Q: What does LAK give for monoclinic GaAlSb2 (Cm, No. 8) (remark: doubtful: it includes the strain energy of another functional's geometry)?
A: The formation energy is -0.2 eV per atom.

Q: What does hybrid DFT (HSE06) give for rhombohedral HfTiFe3P2 (R3m, No. 160)?
A: The calculated band gap is 1.7 eV.

Task: estimate the DFT (r2SCAN) result for Mg2CdZnTe4 (Cm) (-0.5% uniaxial strain along [001]).
Answer: volume 33 Å³ per atom

Q: What does r²SCAN+SOC give for rhombohedral Mg4PdCu2 (R-3m, No. 166)?
A: The calculated band gap is 0.0 eV.

Q: What does hybrid DFT (HSE06) give for rhombohedral YCoF6 (R-3, No. 148) (using the InCoF6 cell parameters)?
A: The largest spin moment on one atom is 3.329 μB.

Task: estimate the LDA+U result for FeWO4Cl (Pmmn) (spins 90° spiral).
Answer: calculated band gap 2.0 eV

Task: estimate the rev-vdW-DF2 result for monoclinic P2Se5 (C2/m, No. 12).
Answer: calculated band gap 0.0 eV

Task: estimate the DFT (r2SCAN) result for cubic TiPt4Cu (F-43m, No. 216).
Answer: lowest optical phonon at the zone centre (negative if imaginary) -75.94 cm⁻¹

Q: What does hybrid DFT (HSE06) give for tetragonal Ba5Sb2OTe (P4/mmm, No. 123) (using the Ba5Sb2OSe cell parameters)?
A: The calculated smallest direct gap is 1.054 eV.

In the lab, unstrained PbO (P4/nmm) shows a volume of 19.68 Å³/atom (77 K, diffraction).
Q: What does r²SCAN+rVV10 give for α-PbO (P4/nmm) (-2% uniaxial strain along [110])?
A: The volume is 20 Å³ per atom.

Task: estimate the DFT (PBEsol) result for W6Cu7 (R-3m) (+3% uniaxial strain along [1-100]).
Answer: calculated band gap 0.0 eV

Task: estimate the DFT-LDA result for Mg2Pd (Fm-3m).
Answer: bulk modulus 65 GPa

Task: estimate the DFT (PBEsol) result for orthorhombic SnGe3STeSe2 (Aem2, No. 39) (remark: doubtful: the cells may differ in a second way, such as a distortion that only some of them made, so their differences needn't come from the stated change).
Answer: energy relative to the Pm order with 62% unlike pairs 11.67 meV/atom

Q: What does DFT (r2SCAN) give for orthorhombic Ti3SiGe (Cmcm, No. 63)?
A: The bulk modulus is 107 GPa.

Q: What does PET-OMat-S (machine-learned potential) give for monoclinic Co3PdTe8 (C2/m, No. 12)?
A: The shear modulus (Hill average) is 16.04 GPa, the Young's modulus (Hill average) is 42.69 GPa, the Poisson's ratio (Hill average) is 0.331, the longitudinal speed of sound in a polycrystal is 2.893 km/s, the transverse speed of sound in a polycrystal is 1.454 km/s and the elastic Debye temperature is 168.8 K.

Task: estimate the DFT (PBEsol) result for monoclinic Ge6S3Se2Te (Cm, No. 8) (under biaxial strain of +2.4% in the (001) plane).
Answer: longest distance from S to its first shell of neighbours 3.081 Å and strain normal to the (001) plane -1.486 %

Q: What does DFT (PBEsol) give for orthorhombic Be2Zn2STe3 (Pmm2, No. 25) (at 2 GPa)?
A: The calculated band gap is 1.4 eV.

Task: estimate the MACE-MPA-0+D3(BJ) (machine-learned potential) result for orthorhombic MgZn4O5 (Immm, No. 71) (under biaxial strain of +2% in the (001) plane).
Answer: energy relative to the unstrained cell 7.716 meV/atom and mean in-plane stress, positive in tension 6.167 GPa

Q: What does DFT (r2SCAN) give for rhombohedral NaBrI6 (R-3m, No. 166)?
A: The hole mass (harmonic mean over directions) is 1.781 m_e.

Task: estimate the r²SCAN+D3(BJ) result for monoclinic C8H8I4 (P2_1/c, No. 14) ([010] axis strained uniaxially by +3%).
Answer: mean electron effective mass 1.85 electron masses

Q: What does PET-OMat-S (machine-learned potential) give for orthorhombic PtPd3Ni2Si3 (Amm2, No. 38)?
A: The volume is 13 Å³ per atom.

Q: What does DFT (r2SCAN) give for lithium niobate-type ZnGeO3?
A: The onset of strong absorption (10 per μm) is 4.182 eV, the reflectance at 589 nm is 12.43 %, the refractive index at 589 nm is 2.089, the extinction coefficient at 589 nm is 0.000, the refractive index at 193 nm is 2.272 and the extinction coefficient at 193 nm is 0.513.

Task: estimate the hybrid DFT (HSE06) result for orthorhombic MgHF (Ima2, No. 46).
Answer: formation energy -1.9 eV per atom

Task: estimate the DFT (r2SCAN) result for monoclinic Ca2Pd2Ag (C2/c, No. 15).
Answer: bulk modulus 64 GPa

Q: What does DFT-LDA give for Cu4Cd3SnBi4 (P-43m)?
A: The density of states within about 0.4 eV of the Fermi level is 0.328 states/eV per atom.

Q: What does DFT (r2SCAN) give for monoclinic Be2Ge2P3Bi (C2, No. 5)?
A: The calculated smallest direct gap is 0.897 eV.

Task: estimate the DFT-LDA result for tetragonal SrPt2As (I-42d, No. 122).
Answer: density of states within about 0.2 eV of the Fermi level 0.310 states/eV per atom

Task: estimate the HSE06+D3 result for monoclinic Mo3S4Se2 (Cm, No. 8) (under biaxial strain of -1.5% in the (001) plane).
Answer: longest distance from Mo to its first shell of neighbours 2.511 Å and strain normal to the (001) plane 1.009 %

Task: estimate the DFT (r2SCAN) result for monoclinic CdSr4O5 (C2/m, No. 12) (remark: doubtful).
Answer: hole mass (harmonic mean over directions) 1.244 m_e

Task: estimate the PET-MAD-S 1.6 (machine-learned potential) result for trigonal InBN2 (P3m1, No. 156).
Answer: formation energy 0.0 eV per atom

Task: estimate the BEEF-vdW result for Zr2PdCu (P4/mmm).
Answer: volume 18 Å³ per atom

Q: What does HSE06+D3(BJ) give for C14H12N2S4 (P-1) (remark: doubtful: it includes the strain energy of another functional's geometry)?
A: The formation energy is 0.0 eV per atom.